Computed values

crystal  symmetry  case  theory  remark  volume [Å³ per atom]  measured
wurtzite GaP  P63mc  -0.8% biaxial strain in the (10-10) plane  SevenNet-0 (machine-learned potential)  -  21  unstrained GaP (F-43m): volume 20.24 Å³/atom (diffraction)
Fe4N  Pm-3m, No. 221  -  r2SCAN  doubtful  11  Fe4N (P-43m): volume 10.89 Å³/atom (diffraction)